First-principles data

Crystal	Symmetry	System	Method	Remark	E_vac − E_VBM [eV]	measured
Bi₂Sb₂Se₃S₃	Cm, No. 8	sheet, 1 monolayer	PBE0@PBE	doubtful	6.48	-
(112̄0) YScAlN₃ surface	P3m1, No. 156	8.0 Å thick film	DFT-PBEsol	-	3.21	-
(010) GaAl₂AsSb₂ surface	Imm2, No. 44	12.7 Å thick film	DFT-PBE	-	4.77	-
InP	-	(110) film, about 10 Å thick, with Sb for the outermost P	DFT-PBEsol	-	4.26	-
InGa2Al2Sb5	R3m	(11-20) surface, 4.4 Å film	DFT-r2SCAN	-	5.17	-
(100) GeSiO₄ surface	C2/m, No. 12	13.1 Å thick film	DFT-PBEsol	-	6.40	-
rutile TiO2	P42/mnm	(110) surface, 6.6 Å film	RPBE	-	7.13	ionisation energy = 8 eV ((110) face)
(112̄0) GaAl₄P₂Sb₃ surface	R3m, No. 160	8.3 Å thick film	PBE+D3	-	4.85	-
Bi₂Te₂S	R3̄m, No. 166	sheet, 2-layer	PBE+D3	-	5.12	-
ScGaN2	R-3m	(10-10) surface, 4.5 Å film	DFT-PBEsol	-	3.05	-
zinc oxide	-	(110) film, thickness of about 10 Å, with substitution of the outermost Zn by Mg	DFT-PBE	-	5.20	-
HfSSe	P3m1, No. 156	sheet, 5-layer	HSE06@PBE	-	6.15	-
CrSiTe3	-	Fe substituting for Cr in a sheet, 1 in 6	DFT-PBEsol	-	4.91	-
(001) Ba₂HfO₄ surface	I4/mmm, No. 139	13.5 Å thick film	HSE06@PBE	-	4.82	-
Sb₄SeS₅	Cm, No. 8	sheet, 1 monolayer	PBE+D3	doubtful	5.75	-
WSTe	P6₃mc, No. 186	sheet, 1 monolayer	vdW-DF-cx	doubtful	4.52	-
(010) hafnium silicate surface	Cmmm, No. 65	9.8 Å thick film	DFT-PBE	-	6.79	-
AlNbN₂Br₂	Pm, No. 6	sheet, 1 monolayer	WC	-	5.56	-
(110) aluminum nitride surface	F4̄3m, No. 216	7.8 Å thick film	r2SCAN+D3(BJ)	-	5.68	AlN (P63mc): ionisation energy = 9.5 eV (air-exposed epitaxial film, unchanged after sputter and anneal, synchrotron ARUPS)
(010) Si₃Ge₂Sn surface	Imm2, No. 44	6.0 Å thick hydrogen-passivated film	DFT-PBEsol	-	4.51	-
2H-molybdenum ditelluride	P6₃/mmc, No. 194	sheet, 3-layer	rev-vdW-DF2	-	5.02	MoTe2 (P63/mmc): ionisation energy = 4.9 eV ((0001) face, photoemission)
(112̄0) CdHgSSe surface	R3m, No. 160	4.2 Å thick film	DFT (LDA)	-	5.73	-
(100) scandium tantalate surface	I4̄m2, No. 119	7.8 Å thick film	DFT-PBE	-	7.08	-
anhydrite II (calcium sulfate)	-	(001) slab, 10.5 Å thick film	PBEsol0	-	8.77	-